DFT results

EAM (force field) run on CoNi3Pt2 [P3m1, trigonal] (remark: without LO-TO splitting) finished: highest phonon wavenumber at q = 0 (without LO–TO splitting) = 300 cm⁻¹
SOGGA run on ReAlSi [I4mm, tetragonal] finished: atomic volume = 13.4 Å3/atom
GGA-PBEsol run on BaCuInSn [R3m, rhombohedral] finished: lowest ω_opt(Γ) (< 0 if imaginary) = 76.14 cm⁻¹, ab-plane electron-phonon resistivity at 300 K = 30.66 micro-ohm cm, ρph(300 K) along c = 98.26 micro-ohm cm, electron-phonon coupling strength λ = 0.368, electron mean free path (EMFP) at 300 K = 8.072 nm
PET-MAD-S 1.6 (machine-learned potential) run on TaRh [P4/mmm, tetragonal] finished: E_f = -0.48 eV/atom
r²SCAN run on HfFe4Pd [F-43m, cubic] (remark: without LO-TO splitting) finished: highest phonon wavenumber at q = 0 (without LO–TO splitting) = 368 cm⁻¹
HISS run on TiTa4 [R-3m, rhombohedral], -3.6% biaxial strain parallel to (0001) (remark: without LO-TO splitting) finished: highest phonon wavenumber at q = 0 (without LO–TO splitting) = 193 cm⁻¹
DD-RSH-CAM run on GaPS2Se2 [C2, monoclinic], lattice fixed to that of InPS2Se2 finished: calculated lowest direct bandgap = 3.671 eV
SevenNet-0 (machine-learned potential) run on Ta2AgAl5 [P4/mmm, tetragonal] finished: E_f = -0.12 eV/atom
LDA (VWN) run on Y4ZnAl3 [P4/mmm, tetragonal] finished: DOS near EF (about ±0.2 eV) = 0.520 states/eV per atom
r²SCAN run on BaSrBiBr [R-3m, rhombohedral] finished: me* = 0.23 m_0
GGA-PBEsol run on Rh2CdGa3 [Fmmm, orthorhombic] finished: lowest ω_opt(Γ) (< 0 if imaginary) = 24.35 cm⁻¹
GGA-PBEsol run on TaVW4Mo2 [P-4m2, tetragonal] finished: E_f = -0.10 eV/atom
PET-OMat-S (machine-learned potential) run on CdZn4Se2Te3 [R3m], +1% uniaxial strain along [1-100] (remark: without LO-TO splitting) finished: highest phonon wavenumber at q = 0 (without LO–TO splitting) = 211 cm⁻¹
DFT-LDA run on CaZnGa3 [I-4m2, tetragonal] finished: lowest ω_opt(Γ) (< 0 if imaginary) = 56.61 cm⁻¹
HSE run on TlCu2InCl6 [R-3, rhombohedral] finished: a-axis lattice constant = 6.756 Å, c-axis length = 21.71 Å, volumetric mass density = 3.825 g/cm^3, average distance from each atom to its closest neighbor = 2.389 Å, shortest center-to-vertex distance in the Tl coordination polyhedron = 3.259 Å, longest Tl bond length in the first coordination shell = 3.259 Å
GGA-PBEsol run on KInS [P2_1/m, monoclinic], +2% biaxial strain parallel to (001) finished: calculated lowest direct bandgap = 1.132 eV
PBEsol+SOC run on PdAg [Fd-3m, cubic] (remark: doubtful: it includes the strain energy of another functional's geometry) finished: E_f = -0.05 eV/atom
revTPSS run on Hf2SnSiO8 [I-4m2] (remark: doubtful) finished: harmonic mean of the directional hole effective masses = 3.754 m_0
PET-OMAD-S (machine-learned potential) run on MgPtSi [F-43m] finished: E_f = -0.59 eV/atom
r²SCAN run on Sn3HfO8 [C2/m, monoclinic] (remark: without LO-TO splitting) finished: highest phonon wavenumber at q = 0 (without LO–TO splitting) = 770 cm⁻¹
r²SCAN run on RbAlS2 [Ama2, orthorhombic] finished: atomic volume = 31.8 Å3/atom
MACE-MPA-0+D3(BJ) (machine-learned potential) run on Mg2PbSeS2 [C2/m, monoclinic] finished: atomic volume = 20.9 Å3/atom
PET-OMat-S (machine-learned potential) run on Pd4PtAg4 [I4/mmm], -2% uniaxial strain along [001] finished: energy relative to the unstrained structure = 1.347 meV/atom, uniaxial stress (+ tensile, − compressive) = -1.176 GPa
HISS+SOC run on Ba2Cu [P-3m1, trigonal] finished: lowest ω_opt(Γ) (< 0 if imaginary) = 51.19 cm⁻¹
SCAN run on Hf4VRu [P4/mmm] (remark: not the ground state) finished: net magnetic moment μ = 0.60 μB/atom
mBJ run on ordered Cd0.25Zn0.75O [R-3m, rhombohedral] finished: calculated E_gap = 2.08 eV; vs experiment: Cd0.25Zn0.75O (alloy, P63mc): band gap 2.46 eV (film, near-band-edge luminescence)
PET-OMAD-S (machine-learned potential) run on gold (Au) [Im-3m, cubic] finished: atomic volume = 17.0 Å3/atom; vs experiment: Au (Fm-3m): volume 16.96 Å³/atom (diffraction)
HSE06+D3(BJ) run on Ti3S2Se4 [P-3m1, trigonal] (remark: doubtful: it includes the strain energy of another functional's geometry) finished: E_f = -1.36 eV/atom
HSE run on HfNbZn2 [Fm-3m, cubic] finished: DOS near EF (about ±0.2 eV) = 0.781 states/eV per atom, average Fermi velocity = 3.095 10⁵ m/s
GGA-PBEsol run on Nb2AuC [R3m, rhombohedral] finished: atomic volume = 14.6 Å3/atom
r²SCAN run on indium(III) sulfide (In2S3) [R-3c, rhombohedral], strained +3% in shear between [0001] and [1-100] finished: energy relative to the unstrained structure = 1.394 meV/atom, tangential stress = 0.665 GPa
HSE run on VGa [Cmcm, orthorhombic], -0.75% biaxial strain parallel to (001) (remark: without LO-TO splitting) finished: highest phonon wavenumber at q = 0 (without LO–TO splitting) = 335 cm⁻¹